Computed values

crystal	symmetry	case	method	remark	result	observed
ordered Sn0.5Si0.5O2	F-43m	-	SevenNet-l3i5 (machine-learned potential)	-	longitudinal speed of sound in a polycrystal 7.022 km/s; transverse speed of sound in a polycrystal 2.865 km/s; elastic Debye temperature 340.7 K	-
PbCdGeSe4	I-4	-	PBE0@PBE	-	calculated smallest direct gap 3.152 eV	-
CsCl-type MnPd	-	-	r2SCAN	not the ground state	density of states within about 0.2 eV of the Fermi level 0.508 states/eV per atom; spin polarisation near the Fermi level -46.10 %; largest spin moment on one atom 4.142 μB	MnPd (CuAuI type, P4/mmm): ordered moment 4.4 μB (for Mn, 298 K, neutron diffraction)
tausonite (strontium titanium trioxide)	-	initial space group: Pm-3m	PBEsol	without LO-TO splitting	top optical phonon 533 cm-1	highest zone-centre phonon 546 cm⁻¹ (cubic perovskite, earlier experimental reports)
ordered K0.5Rb0.5CuF3	Fm-3m	-	rSCAN	-	density of states within about 0.2 eV of the Fermi level 0.366 states/eV per atom	-
FeCrB2	I41md	uniaxially strained by +2% along [110], zero transverse strain	PBE	-	mean distance to the nearest neighbour 1.978 Å; shortest distance from Fe to its first shell of neighbours 2.148 Å; longest distance from Fe to its first shell of neighbours 2.229 Å	-
Sn6Mn6Eu	P6/mmm	-	PBE+U	-	largest spin moment on one atom 6.790 μB	-
Pb2ZrNbO6	Pmm2	-	MACE-MPA-0 (machine-learned potential)	-	energy of formation -2.33 eV/atom	-